crystal  space group  case  theory  remark  result  measured
TlSe-type InGaTe2  -  -  HISS  -  theoretical E_gap 0.30 eV  -
SnGeO4  Pmmm  +1.5% uniaxial strain along [100]  rigid-ion Morse (force field)  without LO-TO splitting  highest phonon wavenumber at q = 0 (without LO–TO splitting) 939 cm-1  -
orthorhombic B3N2P  Imm2  -  GW (G₀W₀@HSE06)  -  theoretical E_gap 1.95 eV  -
Ta3NbN4O4  Cm  -  r2SCAN  doubtful  orientationally averaged effective hole mass (harmonic average) 1.189 m₀  -
rhombohedral ScIn3Se6  R3m  -  r²SCAN+rVV10  doubtful: it includes the strain energy of another functional's geometry  formation enthalpy -0.96 eV atom⁻¹  -
NiAs-type BaO  P63/mmc  -2% biaxial strain in the (10-10) plane  PBEsol  -  theoretical lowest direct bandgap 2.360 eV  unstrained BaO (NaCl type, Fm-3m): smallest direct gap 3.98 eV (single crystal, 2 K, direct gap at X point)
Hf2MoPt  Fm-3m  -  HSE06  -  mean density of states in a window of roughly ±0.2 eV centred on E_F 0.221 states/eV per atom; ⟨v_F⟩ 5.097 10⁵ m/s  -
orthorhombic Ti2Al2CN  Imm2  -  SG4  -  formation enthalpy -0.59 eV atom⁻¹  -
tetragonal TiTaWAg  P4mm  -  PBEsol  -  ρ_0λ averaged over transport directions 9.197 10⁻¹⁶ Ω m²; product of resistivity and electron mean free path in the ab plane 9.807 10⁻¹⁶ Ω m²; (ρλ)_c 8.180 10⁻¹⁶ Ω m²; Poisson's ratio (Hill) 0.368; longitudinal wave speed c_L in a polycrystal 4.342 km s⁻¹; isotropic aggregate V_S 1.984 km s⁻¹  -
In2Al2NP3  Amm2  on the lattice of In2Al2NAs3  PBEsol  -  theoretical E_gap 0.00 eV  -
tetragonal MgLa4Cu  P4/mmm  -  PET-MAD-S 1.6 (machine-learned potential)  doubtful: it relaxed to a cell whose proportions differ from the given one's by over 8%  Voigt–Reuss–Hill shear modulus 9.66 GPa; polycrystalline Young's modulus (Hill) 26.26 GPa; C11 40.20 GPa; C12 23.56 GPa; C13 29.29 GPa; C33 34.45 GPa  -
tetragonal LiIn2AsS2  I-4m2  -  PBEsol  -  CBM effective mass 0.10 m₀  -
trigonal CrHfAs2  P-3m1  ε_biax = +2% in the (0001) plane, all other strains zero  PBEsol  -  mean density of states in a window of roughly ±0.4 eV centred on E_F 0.493 states/eV per atom; Γ-point frequency of the computational cell's topmost phonon branch 247.3 cm-1; max. atomic spin moment m_s 2.666 μ_B; E_strained − E_unstrained 10.91 meV per atom; average in-plane stress (σ_xx + σ_yy)/2 (tensile > 0) 4.734 GPa  -
tetragonal Li2RbPSe4  I-42m  -  PET-OMat-S (machine-learned potential)  -  C44 11.03 GPa; Γ-point frequency of the computational cell's topmost phonon branch 405.9 cm-1; Poisson's ratio (Hill) 0.282; longitudinal wave speed c_L in a polycrystal 3.321 km s⁻¹; isotropic aggregate V_S 1.829 km s⁻¹; Debye temperature from elastic constants 203.1 K  -
orthorhombic Sn3Ge5  Pmm2  -  HSEsol  -  theoretical E_gap 0.00 eV  -
orthorhombic Cs2ThBr2Cl3I  Fmm2  -  r²SCAN+D3(BJ)  -  formation enthalpy -2.34 eV atom⁻¹  -
MgHgSi2As4  I-4  on the lattice of MgHgSi2P4  HSE06  -  theoretical lowest direct bandgap 1.979 eV  -
rhombohedral LiAg  R-3m  -  PBEsol  -  phonon resistivity ρ_ph perpendicular to c at T = 300 K 4.798 μΩ cm; ρ_ph(300 K) along c 7.656 μΩ cm; λ 0.282; electron MFP at 300 K 16.96 nm  -
orthorhombic Cs2MgI3Br  Immm  -  PET-OMAD-S (machine-learned potential)  -  Voigt–Reuss–Hill shear modulus 5.52 GPa; polycrystalline Young's modulus (Hill) 14.62 GPa; Γ-point frequency of the computational cell's topmost phonon branch 182.9 cm-1; enthalpy of mixing ΔH_mix from the I4/mmm end members Cs2MgBr4 and Cs2MgI4 -4.978 meV per atom; Poisson's ratio (Hill) 0.325; longitudinal wave speed c_L in a polycrystal 2.229 km s⁻¹  -
tetragonal Al5P2As3  I-4m2  -  r2SCAN  -  orientationally averaged effective hole mass (harmonic average) 0.339 m₀  -
hexagonal NbZn2  P6/mmm  -  HISS+SOC  -  theoretical E_gap 0.00 eV  -
In3P2Bi  I-4m2  on the lattice of In3P2Sb  PBEsol  -  theoretical E_gap 0.00 eV  -
GaAl2AsN2  P3m1  -  mTASK  -  theoretical E_gap 0.00 eV  -
tetragonal Ag2CdZrS4  I-42m  ε_biax = -1.5% in the (100) plane, all other strains zero  PBEsol  -  theoretical E_gap 1.25 eV  -
trigonal SnI2  P3m1  +2.25% shear, axes [0001] and [1-100]  r²SCAN+rVV10  -  lowest q = 0 optical phonon frequency ν_opt (minus sign if imaginary) 12.98 cm-1  -
tetragonal BaPbCl4  P4/mmm  -  optB88-vdW  -  C13 23.26 GPa; C33 61.06 GPa; C44 6.47 GPa; Poisson's ratio (Hill) 0.365; longitudinal wave speed c_L in a polycrystal 3.393 km s⁻¹; isotropic aggregate V_S 1.565 km s⁻¹  -
orthorhombic IrAlS  Pmn21  -  PBEsol  -  lowest q = 0 optical phonon frequency ν_opt (minus sign if imaginary) 93.22 cm-1  -
Ir2Pt  I4/mmm  -  optB88-vdW  -  cell volume per atom 15.0 Å^3/atom  -
MgHgZn2Se4  P3m1  -  r2SCAN  -  lowest q = 0 optical phonon frequency ν_opt (minus sign if imaginary) 23.21 cm-1; direction-averaged lattice contribution to the thermal conductivity at 300 K 2.740 W/m-K; phonon thermal conductivity perpendicular to the c-axis at 300 K 3.542 W/m-K; Tr(κ_L)/3 at 300 K with zero isotopic mass variance 2.840 W/m-K  -
hexagonal LiBa2AgAs2  P-6m2  -  vdW-DF-cx  -  CBM effective mass 0.06 m₀  -
Sn2Hg4Se5Te  P3m1  -  r2SCAN  -  cell volume per atom 31.6 Å^3/atom  -
monoclinic ZrMo2O8  C2/c  uniaxially strained by -2.4% along [010]  PET-OMat-S (machine-learned potential)  -  cell volume per atom 13.4 Å^3/atom  unstrained ZrMo2O8 (C2/c): volume 13.00 Å³/atom (diffraction)